Calculated properties

Compound  Symmetry  Method  Remark  Result  expt.
In4Se3  Pnnm  r²SCAN  -  cell parameter a 12.478 Å; lattice constant b 15.613 Å; c 4.106 Å  a = 15.29, b = 12.307, c = 4.081 Å (orthorhombic layered, powder XRD, on the paper's own axes)
CeRhAs  Pnma  r²SCAN  -  calculated energy gap 0.12 eV  -
TmAu3  Pmmn  optB86b-vdW  -  heat of formation -0.77 eV per atom  -
TmFeO3  Pnma  PBE+D3  of the electrons alone, at long wavelengths  index of refraction 3.60; linear birefringence 0.273  -
tetragonal zircon VBiO4  I41/amd  MS2  -  shear modulus (isotropic average) 38.8 GPa; E_iso 105 GPa; isotropic Poisson's ratio 0.356; elastic modulus C11 199 GPa; elastic modulus C12 45.7 GPa; elastic modulus C13 90.5 GPa  -
A15 AuNb3  -  PBE  -  magnetization M 0.00 Bohr magnetons per atom  -
FeKO2  Pbca  HSE06  -  mean atomic volume 15.8 Å^3/atom  volume 15.55 Å³/atom (diffraction)
CoLaGe3  I4mm  r²SCAN  -  cell parameter a 4.342 Å; c 9.855 Å  a = 4.351, c = 9.872 Å (tetragonal BaNiSn3 type, 300 K, powder X-ray diffraction)
Ba2YCu3O7  Pmmm  vdW-DF2  -  longitudinal velocity of sound 5.24 km s⁻¹; shear wave velocity 2.86 km s⁻¹; θ_D 385 K  longitudinal speed of sound 4.2 km/s (ceramic, 300 K), transverse speed of sound 2.6 km/s (ceramic, 300 K), Debye temperature 371 K (Y-123, calorimetric, sample with double transition, fit for T^2 = 0.16-36 K2, low-temperature specific heat)
kamiokite (Mo3Fe2O8)  -  PBEsol  in its own antiferromagnetic order  magnetization M 0.00 Bohr magnetons per atom  -
Sr3Ga3TaSi2O14  P321  r²SCAN+rVV10  -  cohesive energy 6.14 eV per atom  -
LuPrSe3  Cmcm  rVV10  -  heat of formation -1.85 eV per atom  -